DFT results

[r2SCAN meta-GGA] WTc2O6 in P42/mnm: volume per atom = 11 Å^3/atom
[PBE+D3] P2O2F4 in P21/m: ΔE_f = -2.2 eV/atom
[r2SCAN meta-GGA] BaO (barium monoxide) in F-43m: volume per atom = 26 Å^3/atom
[HSE06 hybrid DFT] K2CaY2S5 in R3m: calculated smallest direct gap = 2.62 eV
[r²SCAN+rVV10] Ta6C3S in R-3m: E_exf = 26.8 meV/Å^2
[r²SCAN+rVV10] CaMg4ZnP4 in P3m1: calculated electronic band gap = 1.6 eV
[DFT (PBE)] PbSe (lead(II) selenide) in I213: volume per atom = 28 Å^3/atom; vs expt.: PbSe (Fm-3m): volume 28.67 Å³/atom (298 K, diffraction)
[r2SCAN meta-GGA] Sr2BC3N3 in Pm: magnetic moment = 0.0 μ_B/atom
[DFT (PBEsol)] Zr5Al3B in P63/mcm, compare: mixture: volume calculated with the PBEsol functional = 18.36 Å^3/atom, E_form at the PBEsol level = -0.492 eV/atom
[r2SCAN meta-GGA] TaVCo in Cmcm: volume per atom = 14 Å^3/atom
[r2SCAN meta-GGA] GdHfAl6 in I4mm: highest magnetic moment on any atom = 7.12 Bohr magnetons, net magnetization = 0.00 T, magnitude of the spin polarization at the Fermi level = 0.0 %, energy change from FM to the most stable non-FM ordering = -20 meV per magnetic atom
[HSE06 hybrid DFT] ThSe2S in Pnma: calculated electronic band gap = 2.0 eV
[r²SCANh] Ra2SnO4 in I4/mmm: magnetic moment = 0.0 μ_B/atom
[r2SCAN meta-GGA] CsRbTe in Pnma: volume per atom = 51 Å^3/atom
[r²SCAN+D4] BOF in Pca21, orbitals: B F O: proportion of oxygen p states at the bottom of the conduction band of a free-standing single layer = 0.0 %
[DFT (PBEsol)] LiAgMn2O5 in C2/m: volume per atom = 12 Å^3/atom
[r²SCAN+rVV10] Cs2MgBr4 in Pnma: mass density = 3.78 g/cm^3, formation energy ΔE_cp relative to the most competing phases = 23 meV atom⁻¹, cohesive energy (E_coh) = 3.25 eV/atom
[r²SCAN+U] K2CrSbF6 in R-3m: mass density = 3.34 g/cm^3, formation energy ΔE_cp relative to the most competing phases = 304 meV atom⁻¹
[r²SCAN+rVV10] RhOF3 in P42/mnm: highest magnetic moment on any atom = 0.40 Bohr magnetons, net magnetization = 0.00 T, energy change from FM to the most stable non-FM ordering = -27.8 meV per magnetic atom
[HSEsol] LiMg2AlTe4 in Pmn21: calculated smallest direct gap = 3.40 eV, calculated band gap with SOC = 2.91 eV, mass density = 3.93 g/cm^3, formation energy ΔE_cp relative to the most competing phases = 3 meV atom⁻¹
[HSE06 hybrid DFT] K2NiAs2 in Cmcm: calculated electronic band gap = 1.4 eV
[DFT (PBE)] GdFe4Ga2Al6 in Immm: mass density = 5.93 g/cm^3, formation energy ΔE_cp relative to the most competing phases = 19 meV atom⁻¹, cohesive energy (E_coh) = 4.18 eV/atom, total density of states (TDOS) at E_F = 0.59 per eV per atom
[r2SCAN meta-GGA] InTeCl (indium telluride chloride) in P21/c: optical dielectric constant calculated with r2SCAN = 5.93
[r²SCAN+U] Co3Sc2F15 in P2/m: ΔE_f = -3.0 eV/atom